DFT results

Formula & Space group & Case & Theory & Volume [Å³ per atom] & measured \\
\hline
cubic boron nitride & - & (111)-plane biaxial strain: +1.5% & r2SCAN & 6.1 & unstrained BN (F-43m): volume = 5.91 Å³/atom (diffraction) \\
CrNbTe4 & Cmmm & - & MACE-MPA-0 (machine-learned potential) & 27.9 & - \\
Sr3Ni8Pb3 & Pnnm & - & PBE & 19.9 & - \\
trigonal Cu2AsBr & #156 & - & PBEsol & 19.8 & - \\
1H-CaAlSi & #187 & - & PBE+rVV10L & 22.1 & - \\
orthorhombic SnF2Br2 & #65 & - & r2SCAN+D3(BJ) & 27.6 & - \\
tetragonal CoPt2Fe & #123 & - & PBE & 13.8 & - \\
trigonal ordered Hf0.6Zr0.4Se2 & #164 & (0001)-plane biaxial strain: -0.5% & PBE+D3(BJ) & 24.1 & - \\
tetragonal ordered ZnS0.5Te0.5 & #115 & (001)-plane biaxial strain: -3% & Stillinger-Weber (force field) & 23.8 & - \\
zinc-blende indium phosphide & - & - & WC & 25.3 & volume = 25.03 Å³/atom (diffraction) \\
cuprite (cuprous oxide) & - & (001)-plane biaxial strain: +0.8% & rigid-ion Morse (force field) & 13.0 & unstrained Cu2O (Pn-3m): volume = 12.96 Å³/atom (diffraction) \\
cubic CuAlCr4S8 & #216 & at 8 gigapascals & PBEsol & 15.8 & - \\